First-principles data

According to EAM (force field), PdCo (space group No. 187) (+0.75% [0001] uniaxial strain) has a lowest ω<sub>opt</sub>(Γ) (< 0 if imaginary) of 114.5 cm-1.

At the PET-OMat-S (machine-learned potential) level, tausonite (strontium titanium oxide) ((001) plane strained biaxially by +4.5%, remaining dimensions unchanged) shows an energy relative to the unstrained structure of 54.54 meV atom⁻¹ and a mean biaxial stress (tension positive) of 14.02 GPa.

According to rigid-ion Morse (force field), ZrTiO4 (space group P-4m2) (at 6 GPa) has a cell volume per atom of 10.7 Å³/atom.

At the DFT (r2SCAN) level, SnCuNi<sub>2</sub> (space group No. 38) (under +3.38% shear between [010] and [001]) shows a DOS near E<sub>F</sub> (about ±0.2 eV) of 0.571 states/eV per atom, an energy relative to the unstrained structure of 2.435 meV atom⁻¹ and a shearing stress (τ) of 1.862 GPa.

According to PET-MAD-S 1.6 (machine-learned potential), MoZrCN (space group No. 164) has a shear modulus (VRH average) of 153.9 GPa, an isotropic Young's modulus in the Voigt–Reuss–Hill (VRH) scheme of 383.8 GPa, a C11 of 415.1 GPa, a C12 of 108.5 GPa, a C13 of 190.0 GPa and a C33 of 503.0 GPa.

At the rev-vdW-DF2 level, rock-salt tin(II) selenide (space group No. 225) shows a bulk elastic modulus of 52 GPa. Experimentally, SnSe (alpha-SnSe, GeS type, orthorhombic Pnma) has a bulk modulus of 31.1 GPa (synchrotron powder XRD in DAC).

At the DFT-PBEsol level, B2 YMg (remark: without LO-TO splitting) shows a top zone-centre optical mode of 229 cm-1.

At the PBE0@PBE level, wolframite-type magnesium tungsten oxide (space group No. 13) ((100) plane strained biaxially by +1.6%, remaining dimensions unchanged) shows a calculated band gap E<sub>g</sub> of 5.79 eV. In experiments on unstrained MgWO4 (wolframite, monoclinic, P2/c), the band gap is 4.06 eV.

According to SevenNet-l3i5 (machine-learned potential), LuSi2TaO8 (space group I-4m2) has a lowest ω<sub>opt</sub>(Γ) (< 0 if imaginary) of 128.2 cm-1.

At the DFT-PBEsol level, Ni<sub>4</sub>SiGe<sub>3</sub> (space group No. 8) (-1.6% [100] uniaxial strain) shows a DOS near E<sub>F</sub> (about ±0.2 eV) of 0.376 states/eV per atom, an energy relative to the unstrained structure of 1.767 meV atom⁻¹ and a uniaxial stress (tension positive) of -2.746 GPa.

According to DFT-PBEsol, GaInN<sub>2</sub> (space group No. 156) (under biaxial strain of -1% in the (0001) plane) has an energy relative to the unstrained structure of 2.948 meV atom⁻¹ and a mean biaxial stress (tension positive) of -3.113 GPa.

At the GW (G₀W₀@PBE) level, Al<sub>2</sub>AsSb (space group No. 156) shows a calculated lowest direct band-gap energy E<sub>dir</sub> of 0.964 eV.

According to DFT-PBEsol, AlInP<sub>2</sub> (space group No. 115) (under biaxial strain of +2% in the (001) plane) (remark: doubtful) has an average high-frequency dielectric constant of 9.764 and a static refractive index n(0) averaged over directions of 3.125. In the lab, AlInP2 (alloy, F-43m) shows a refractive index of 2.9251 (film, at 1735.21 nm, spectroscopic ellipsometry at 1.735 µm).

At the MACE-MPA-0 (machine-learned potential) level, HfTiGe2 (space group Pmma) (-0.75% biaxial strain in the (001) plane) (remark: doubtful) shows a cell volume per atom of 17.4 Å³/atom.

According to MACE-MPA-0 (machine-learned potential), GeSi<sub>3</sub>O<sub>8</sub> (space group No. 71) ((001) plane strained biaxially by +2.25%, remaining dimensions unchanged) has an energy relative to the unstrained structure of 19.93 meV atom⁻¹ and a mean biaxial stress (tension positive) of 15.88 GPa.

At the SCAN level, Zn<sub>2</sub>As<sub>2</sub>O<sub>7</sub> (zinc pyroarsenate) (space group No. 12) (using the Zn<sub>2</sub>V<sub>2</sub>O<sub>7</sub> cell parameters) shows a calculated band gap E<sub>g</sub> of 1.96 eV.

According to DFT-PBE, SnInK (space group No. 216) (remark: doubtful) has a DOS near E<sub>F</sub> (about ±0.2 eV) of 0.054 states/eV per atom.

According to DFT-PBE, Pb<sub>3</sub>NaCs<sub>2</sub>I<sub>9</sub> (space group No. 164) (remark: without LO-TO splitting) has a top zone-centre optical mode of 120 cm-1.

At the PET-OMAD-S (machine-learned potential) level, Mo<sub>3</sub>W<sub>2</sub>HfN<sub>6</sub> (space group No. 164) (under biaxial strain of +2.25% in the (11-20) plane) shows an energy relative to the unstrained structure of 20.81 meV atom⁻¹ and a mean biaxial stress (tension positive) of 14.20 GPa.

According to DFT-PBE, Sr2GaNbO6 (space group Fm-3m) has a calculated lowest direct band-gap energy E<sub>dir</sub> of 3.260 eV. Measurements on Sr2GaNbO6 (I4/m) find a band gap of 3.8 eV (powder, diffuse reflectance).

At the DFT-PBE level, InSc<sub>3</sub>N<sub>4</sub> (space group No. 69) (remark: doubtful: it includes the strain energy of another functional's geometry) shows a relative energy vs. Pmmm ordering of 1.851 meV atom⁻¹.

According to DFT-PBEsol, SnGeS<sub>4</sub> (space group No. 82) (+1.6% [100] uniaxial strain) has a cell volume per atom of 25.7 Å³/atom.

According to BLYP, W<sub>2</sub>S<sub>3</sub>Se (space group No. 187) (P-6m2 atomic arrangement with 20% mixed pairs) (remark: doubtful: it includes the strain energy of another functional's geometry) has a formation energy from the elements of -0.74 eV per atom.

At the DFT-PBE level, WMo2 (space group I4/mmm) shows a calculated band gap E<sub>g</sub> of 0.00 eV.

At the DFT (r2SCAN) level, a 2D slab of MoS<sub>2</sub> (molybdenum(IV) sulfide) shows an ionization energy of 6.11 eV.

According to PBEsol+D3(BJ), Cu6GaPb (space group Pmm2) has a DOS near E<sub>F</sub> (about ±0.2 eV) of 0.292 states/eV per atom.

According to DFT-PBE, BaMnSb2 (space group I4/mmm) has a cell volume per atom of 30.7 Å³/atom. As measured, BaMnSb2 (I4/mmm) has a volume of 31.22 Å³/atom (diffraction).

At the DFT-PBEsol level, defect chalcopyrite CdAl2Se4 (space group I-4) (+0.8% biaxial strain in the (001) plane) (remark: without LO-TO splitting) shows a top zone-centre optical mode of 367 cm-1.

At the DFT-PBEsol level, Hf₂MoWFe₈ (space group No. 156) (remark: doubtful) shows a DOS near E<sub>F</sub> (about ±0.4 eV) of 1.268 states/eV per atom, a spin polarisation of the electronic states near the Fermi level of 2.43 % and a maximum spin magnetic moment on a single atom of 1.144 Bohr magnetons.

At the CHGNet 0.3.0 (machine-learned potential) level, Hf<sub>2</sub>PbSiO<sub>8</sub> (space group No. 3) shows a shear modulus (VRH average) of 75.91 GPa, an isotropic Young's modulus in the Voigt–Reuss–Hill (VRH) scheme of 202.6 GPa, a Poisson's ratio ν<sub>H</sub> in the Hill approximation of 0.334, a longitudinal wave velocity of the polycrystalline aggregate of 5.959 km/s, a S-wave velocity of the polycrystalline material of 2.972 km/s and a Θ<sub>D</sub> (elastic) of 438.6 K.

According to DFT-PBE, RbC<sub>8</sub> (rubidium graphite) (space group No. 191) (under biaxial strain of -3% in the (0001) plane) has a cell length a of 4.823 Å and an avg. NN distance r<sub>NN</sub> of 1.621 Å.

According to DFT (r2SCAN), Al<sub>2</sub>ScBP<sub>4</sub> (space group No. 156) has a CBM effective mass of 0.22 m₀.